Q: What does linear response in PBEsol give for C2La2S (space group C2/m, No. 12)?
A: The λe-ph is 0.62.

Q: What does r2SCAN give for Cu2S2Tl (space group I4/mmm, No. 139)?
A: The minimum over directions of the r2SCAN phonon-limited resistivity ρ at room temperature is 33.11 uOhm cm.

Q: What does HSE06 give for Cs2GeI6Pb (space group R-3, No. 148)?
A: The theoretical VBM–CBM gap is 1.5 eV.

Task: estimate the r2SCAN result for B5CNa (space group I4/mmm, No. 139).
Answer: magnetization M 0.0 Bohr magnetons per atom

Task: estimate the r2SCAN+rVV10 result for CClEr (space group C2/m, No. 12).
Answer: ρ_calc 6.26 g/cm3, decomposition energy ΔEd (compound minus competing phases) 37 meV atom⁻¹ and DOS at the Fermi level 0.22 per eV per atom

Task: estimate the PBEsol, for the best-conducting or the mean polarisation result for B2LuRh2 (space group I4/mmm, No. 139) (wavelength: 633, thickness: 10) (remark: above a zero of ε1 at 3.12 eV that is too damped to count).
Answer: lowest plasmon energy for the most conductive or the average polarisation 17.40 eV

Experiment gives ClInS4Sb2 (C2/m) a band gap of 1.8 eV (UV-vis diffuse reflectance).
Q: What does HSE06+D3 give for ClInS4Sb2 (space group C2/m, No. 12)?
A: The theoretical VBM–CBM gap is 2.2 eV.

Task: estimate the r2SCAN+rVV10 result for InNaTe4Zn2 (space group I-42m, No. 121).
Answer: static relative permittivity 10